1. TaPd2 (Cmcm): DFT-HSE06 (remark: doubtful) volume per atom 15.7 A^3/atom [experiment: TaPd2 (Immm): volume 15.36 Å³/atom (diffraction)]
2. Hf1 K2 Se4 Sn1 (P2/m), +1.12% shear strain between [100] and [010]: DFT-PBEsol (remark: without LO-TO splitting) ω_max(Γ) 181 cm-1
3. FeB-type TiSi (Pnma), +1.6% biaxial strain in the (100) plane: SCAN theoretical VBM–CBM gap 0.00 eV [experiment: unstrained TiSi (Pnma): band gap 0 eV (metallic, no gap)]
4. Pt4NiAu (P4/mmm): DFT (LDA) magnetization M 0.07 μ_B/atom
5. N1 Ti3 Zn1 (Pm-3m): WC electronic density of states near the Fermi level (within about 0.2 eV) 0.699 states/eV per atom
6. Al1 In1 N2 (P-4m2): DFT-r2SCAN bulk modulus K 173 GPa
7. Ba1 Ge1 Pd1 Si2 (I4mm): rSCAN volume per atom 20.6 A^3/atom
8. Cu2Al2S3Te (C2): DFT (LDA) formation energy -0.77 eV atom⁻¹
9. Hf2TiRh9 (P-3m1): PET-OMAD-S (machine-learned potential) frequency of the lowest Γ-point optical mode (negative values denote imaginary frequencies) 86.03 cm-1
10. As1 Ba4 Br1 Se2 (P2/m): DFT (LDA) orientationally averaged effective hole mass (harmonic average) 0.363 m_0
11. Al1 Hf1 Sc1 (P4/nmm): SOGGA formation energy -0.18 eV atom⁻¹
12. Ru1 Sn2 (I4/mcm): r2SCAN+SOC theoretical VBM–CBM gap 0.00 eV
13. Al2 Mo1 Ni1 (Fm-3m), +1% biaxial strain in the (001) plane: EAM (force field) volume per atom 15.1 A^3/atom
14. Cd1 Hg1 S1 Te1 (R3m), -3.6% biaxial strain in the (10-10) plane: DFT-r2SCAN lattice strain perpendicular to the (10-10) planes 4.032 %
15. Pt1 Ta1 (P4/mmm): HISS theoretical VBM–CBM gap 0.00 eV [experiment: Pt1 Ta1 (phase not stated): band gap 0 eV (a metal, no gap)]
16. Ga3 Rh1 Si2 Y3 (P-62m): DFT-PBEsol elastic stiffness constant C33 200.1 GPa, elastic stiffness constant C44 96.69 GPa, Poisson's ratio (Voigt–Reuss–Hill average) 0.223, v_L (polycrystal) 5.637 km/s, isotropic aggregate V_S 3.366 km/s, Debye characteristic temperature from elastic data 418.8 K